Computed values

| formula | symmetry | case | theory | remark | result | experiment |
|---|---|---|---|---|---|---|
| cubic Laves phase TaCo2 | - | +3.6% strain applied along the [001] axis | PBE | - | magnetic moment 0.25 μB/atom | - |
| tetragonal WReO6 | No. 123 | at 9 GPa | vdW-DF-cx | - | volume 13.1 Å³/atom | - |
| hexagonal MnFe3 | No. 187 | - | SevenNet-l3i5 (machine-learned potential) | - | formation energy -0.05 eV/atom | - |
| defect chalcopyrite zinc gallium selenide | - | biaxially strained by -2% in the (001) plane | HSE06@PBE | - | calculated smallest direct gap 2.399 eV | unstrained ZnGa2Se4 (I-4): band gap 2.47 eV (powder, 295 K, diffuse reflectance) |
| TlMnO3 | R3c | - | PBE | - | calculated band gap 0.00 eV | - |
| L21 NbFe2Al | - | - | HSE06 | - | calculated band gap 1.25 eV | - |
| tetragonal Cu2In5 | No. 139 | at 2 GPa | PBE+D3(BJ) | - | calculated band gap 0.00 eV | - |
| Ce3SnO8 | C2/m | - | HSE03 | - | calculated band gap 3.07 eV | - |
| CoB | Pnma | - | vdW-DF-cx | doubtful | density of states within about 0.2 eV of the Fermi level 0.211 states/eV per atom | - |
| Hf3TiCN3 | P4mm | - | rSCAN | doubtful: it includes the strain energy of another functional's geometry | formation energy -1.81 eV/atom | - |
| GeBi2S4 | - | ultrathin sheet, fixed GeBi2Se4 cell | PBEsol | - | calculated band gap 0.00 eV | - |
| rutile magnesium fluoride | No. 136 | biaxially strained by -3.6% in the (001) plane | r²SCAN+D3(BJ) | - | energy relative to the unstrained cell 18.78 meV/atom; mean in-plane stress, positive in tension -8.129 GPa | - |